Task: estimate the DFT (r2SCAN) result for MoIr2 (P6/mmm) (on the lattice of MoNi2).
Answer: density of states within about 0.2 eV of the Fermi energy 0.661 states/eV per atom

Task: estimate the HSE06+D3(BJ) result for C7H4I2Se (P21/m).
Answer: average volume per atom 15.4 Å³ per atom

Q: What does r2SCAN+rVV10 give for BaB₂F₈ (P-3m1, #164) (same cell size and shape as SrB₂F₈)?
A: The avg. NN distance r_NN is 1.501 Å and the mean distance between the barium site and the 6 closest atoms is 2.539 Å.

Q: What does DFT-PBEsol give for intermetallic MnV₅Cr₂ (I4/mmm, #139)?
A: The lowest zone-centre optic mode frequency (negative when imaginary) is 204.3 cm^-1.

Q: What does rev-vdW-DF2 give for Ti₃VS₃Se₅ (P3m1, #156) (same cell size and shape as Mo₃VS₃Se₅)?
A: The magnetization M is 0.06 μ_B/atom.

Task: estimate the hybrid DFT (HSE06) result for intermetallic AuCu₂Ag (I-4m2, #119) (remark: without LO-TO splitting).
Answer: highest optical phonon frequency at Γ 179 cm^-1

Task: estimate the r2SCAN+D3(BJ) result for MgCu2F12 (P-4m2).
Answer: density ρ 3.317 g/cm³, avg. NN distance r_NN 1.808 Å, length of lattice vector a 5.583 Å, unit-cell parameter c 6.093 Å and mean distance between the copper site and the 6 closest atoms 1.783 Å

Task: estimate the DFT-PBEsol result for the indium germanide In₈Ge₃ (C2/m, #12) (under biaxial strain of +3.6% in the (001) plane) (remark: doubtful).
Answer: density of states within about 0.4 eV of the Fermi energy 0.453 states/eV per atom and strain energy E_s 4.414 meV atom⁻¹

Task: estimate the DFT (r2SCAN) result for SiGe₁₁ (C222, #21).
Answer: density ρ 5.071 g/cm³, avg. NN distance r_NN 2.436 Å, length of lattice vector a 5.652 Å, lattice constant b 16.95 Å, unit-cell parameter c 5.652 Å and mean distance between the silicon site and the 4 closest atoms 2.412 Å

Task: estimate the hybrid DFT (HSE06) result for intermetallic TiPt₂Al₅ (I4/mmm, #139).
Answer: density of states within about 0.2 eV of the Fermi energy 0.263 states/eV per atom, polycrystalline shear modulus in the Voigt-Reuss-Hill approximation 76.50 GPa, VRH-averaged elastic modulus E 193.1 GPa, C11 228.4 GPa, C12 69.67 GPa and C13 94.64 GPa

Q: What does HSE12 give for the nickel chloride NiCl₃ (R-3c, #167)?
A: The maximum site-projected spin moment is 1.339 μB.

Q: What does PET-OMat-S+D3(BJ) (machine-learned potential) give for Mg2AlSbN4 (Pmn21) (+0.75% uniaxial strain along [001])?
A: The average volume per atom is 12.6 Å³ per atom.

Task: estimate the SevenNet-0 (machine-learned potential) result for Cd7BeS6Se2 (P3m1).
Answer: average volume per atom 25.5 Å³ per atom

Q: What does SevenNet-0 (machine-learned potential) give for Mg₃Pb₄S₃Se₄ (R3m, #160)?
A: The average volume per atom is 24.5 Å³ per atom.

Task: estimate the DFT-PBEsol result for intermetallic Ta₂Al₃ (I4/mmm, #139).
Answer: average volume per atom 16.4 Å³ per atom

Task: estimate the PBEsol+DMFT result for intermetallic Cr₂Pd₂AgAu₃ (Fmmm, #69).
Answer: maximum long-time d-shell magnetic moment in the paramagnetic phase 4.465 μB and largest instantaneous d-shell magnetic moment 4.531 μB

Task: estimate the DFT (r2SCAN) result for the aluminum copper sulfide AlCuS₂ (R-3m, #166).
Answer: m_h* (harmonic average over directions) 0.737 mₑ
In the lab, AlCuS2 (I-42d) shows a hole mass of 1.1 m_e (single crystal, heavy holes, topmost valence band V1, from exciton translation mass 1.0-1.3, exciton reflectivity analysis).

Task: estimate the r2SCAN+D3(BJ) result for Hf₂PtS₂Se₄ (Cm, #8).
Answer: min. Se–1NN distance 2.516 Å and d_max from Se to its first coordination shell 2.711 Å

Task: estimate the DFT (LDA) result for PuAl3 (Pm-3m).
Answer: average volume per atom 18.1 Å³ per atom

Task: estimate the hybrid DFT (HSE06) result for the calcium tin oxide Ca₂Sn₃O₈ (C2/m, #12).
Answer: calculated VBM–CBM gap 4.27 eV

Task: estimate the DD-PBE0 result for Al₄As₃Sb (P-4m2, #115).
Answer: calculated VBM–CBM gap 1.49 eV

Task: estimate the DFT-PBEsol result for Rh7Si (Fm-3m).
Answer: compression modulus 287 GPa

Q: What does rVV10 give for β-InSe (P6₃/mmc, #194) (starting from the P63/mmc structure)?
A: The compression modulus is 28 GPa.
As measured, InSe (γ, R3m) has a bulk modulus of 24 GPa (single crystal, single-crystal XRD).

Task: estimate the hybrid DFT (HSE06) result for Fe₆SiN₂ (P-31m, #162) (under 15 GPa).
Answer: magnetization M 1.41 μ_B/atom

Q: What does MACE-MPA-0 (machine-learned potential) give for Ba2Y2O5 (C2/m)?
A: The polycrystalline shear modulus in the Voigt-Reuss-Hill approximation is 38.91 GPa, the VRH-averaged elastic modulus E is 102.9 GPa, the isotropic Poisson ratio (VRH) is 0.323, the polycrystalline longitudinal sound velocity is 5.211 km/s, the S-wave velocity of the polycrystalline material is 2.667 km/s and the θ_D^el is 339.6 K.

Task: estimate the DFT-PBEsol result for CuAl₂S₃I (Cm, #8) (+3% uniaxial strain parallel to [100]).
Answer: strain energy E_s 4.511 meV atom⁻¹ and uniaxial tensile stress (negative in compression) 2.197 GPa

Q: What does hybrid DFT (HSE06) give for the potassium sodium copper sulfide KNaCu₂S₂ (Cm, #8)?
A: The calculated VBM–CBM gap is 1.41 eV.

Task: estimate the DFT (r2SCAN) result for Cu2Ti3O8 (C2/m).
Answer: average volume per atom 10.9 Å³ per atom

Q: What does hybrid DFT (HSE06) give for scheelite LuVO₄ (+0.75% [001]/[100] shear strain)?
A: The calculated smallest direct gap is 4.137 eV.
When LuVO4 (I41/amd) is measured, the optical gap is 3.76 eV (at an unstated temperature, by optical absorption, on a single crystal).

Task: estimate the DFT (r2SCAN) result for the rhodium palladium arsenide RhPdAs (P-62m, #189) (+2% uniaxial strain parallel to [0001]).
Answer: density of states within about 0.2 eV of the Fermi energy 0.266 states/eV per atom, strain energy E_s 2.272 meV atom⁻¹ and uniaxial tensile stress (negative in compression) 2.583 GPa

Task: estimate the MACE-MPA-0 (machine-learned potential) result for Al6C3N2 (R-3m) (+0.5% uniaxial strain along [1-100]).
Answer: strain energy E_s 0.236 meV atom⁻¹ and uniaxial tensile stress (negative in compression) 1.321 GPa

Q: What does hybrid DFT (HSE06) give for Sc2CuInO5 (P3m1) (at 6 GPa)?
A: The calculated VBM–CBM gap is 0.25 eV.